DFT results

In2Ga6AsPBi6 (Imm2)
functional: r2SCAN
volumetric mass density: 6.800 g/cm^3
nearest-neighbor distance averaged over all atoms: 2.603 Å
a: 8.829 Å
unit cell dimension b: 8.845 Å
lattice parameter c: 12.56 Å
mean separation ⟨d⟩ between arsenic and its 4 closest neighbors: 2.600 Å

Sr3SeTe2 (#71)
functional: mBEEF
theoretical smallest direct gap: 3.018 eV

MoW2S6 (#8), 2D form, 2L
functional: rev-vdW-DF2
remark: doubtful
electron affinity: 4.25 eV

In4Ag(110) (#139), t_film = 9.3 Å
functional: r²SCAN+D4
remark: doubtful
electronic density of states near the Fermi level (within about 0.2 eV): 0.435 states/eV per atom

ZnAgHf (#189)
functional: r²SCAN-L
electronic density of states near the Fermi level (within about 0.4 eV): 0.589 states/eV per atom

SnZnCu2S4 (#31), Ag substituting for Zn (AgZn), site fraction 1/4
functional: PBEsol
theoretical energy separation between the highest filled and lowest empty states: 0.000 eV

Zn3Ni2Pd (#123)
functional: SevenNet-l3i5 (machine-learned potential)
remark: without LO-TO splitting
highest Γ-point phonon frequency: 229 1/cm

Pd2Au5W (#69)
functional: PBEsol
atomic volume: 16.2 A^3/atom

Cu2AgPd3 (#164)
functional: EAM (force field)
atomic volume: 14.3 A^3/atom

IrSc3O7 (#20), neutral vacancy on the O sublattice (VO) (site 4 of 5), relative to the pure elements, supercell of 44 atoms
functional: MACE-MPA-0 (machine-learned potential)
remark: not the ground state
E_f: 2.09 eV

Al4GaIn3Sb7As (#6)
functional: GW (G0W0 from r²SCAN)
theoretical bandgap: 0.77 eV

Al2FeZr6 (#189), neutral antisite Fe on the Al sublattice (FeAl), relative to the pure elements, supercell of 27 atoms
functional: MS-B86bl
E_f: 1.43 eV

Nb4Sc3LuSi4 (#107)
functional: PBEsol
ΔHf: -0.68 eV atom⁻¹

TiK2O3 (#63), Zr substituting for Ti (ZrTi), site fraction 1/6
functional: HSE06
energy of substitution: 0.00 eV

bct Si (#139)
functional: r2SCAN
atomic volume: 21.2 A^3/atom
lab value: Si (Fd-3m): volume = 20.02 Å³/atom (diffraction)

Ag6SnSb (P4/mmm)
functional: PBEsol
electronic density of states near the Fermi level (within about 0.4 eV): 0.278 states/eV per atom